Simulation summary

| Crystal | Symmetry | Method | Remark | Result | lab value |
|---|---|---|---|---|---|
| SrPbO3 | I4/mcm | r2SCAN50 | - | mean atomic volume 14.0 A^3/atom | SrPbO3 (Pnma): volume = 14.54 Å³/atom (diffraction) |
| monoclinic BaTiNb2O8 | C2/m | DFT-PBEsol | - | bulk modulus 43 GPa | - |
| KErPo2 | P63/mmc | DFT-HSE06 | doubtful | computed bandgap 1.73 eV | - |
| hexagonal SrCaNI | P-6m2 | PBEsol+D3(BJ) | - | mean atomic volume 23.1 A^3/atom | - |